Simulation summary

## GeSiS4 in I-4
HSE results
calculated smallest direct gap: 3.702 eV

## W3MoO8 in P-6m2, #187
HSE results
calculated smallest direct gap: 1.892 eV

## NbSb2O6 in Pbca, #61
r²SCAN results
volume: 13.7 Å³ per atom

## Nb in Im-3m, #229
RPBE results
bulk modulus: 167 GPa
measured: bulk modulus = 169 GPa (bcc)

## Mg6ZnO7 in R-3m, +2.4% biaxial strain in the (0001) plane, other dimensions held
GGA-PBE results
calculated band gap: 3.07 eV

## La7Ni3 in P63mc, +1% biaxial strain in the (10-10) plane
optB86b-vdW results
density of states within about 0.4 eV of the Fermi level: 1.192 states/eV per atom

## Li6NbAsO8 in P2, #3, +2% uniaxial strain parallel to [010]
PET-MAD-S 1.6+D3(BJ) (machine-learned potential) results
volume: 8.7 Å³ per atom

## 4H-SiC in P63mc, -4.5% biaxial strain in the (0001) plane
HSE06@PBE results
calculated band gap: 2.71 eV
measured: unstrained SiC (4H, P63mc): band gap = 3.26 eV (300 K)

## zinc-blende InN, at 4.5 GPa
GFN1-xTB (tight binding) results
volume: 16.5 Å³ per atom
measured: InN (P63mc) at ambient pressure: volume = 15.39 Å³/atom (diffraction)

## Li2TaNbO6 in R-3, #148
HSE06@PBE results
calculated band gap: 4.72 eV

## BaPbOS in R3m, #160, +2% strain along the [0001] axis, no transverse cell relaxation
RPBE results
mean electron mass: 0.31 electron masses

## ZrTaSi2 in P4/mmm, #123
PET-OMat-S (machine-learned potential) results
elastic constant C44: 25.42 GPa
Poisson's ratio (Hill average): 0.326
longitudinal speed of sound in a polycrystal: 5.241 km/s
transverse speed of sound in a polycrystal: 2.664 km/s
elastic Debye temperature: 337.8 K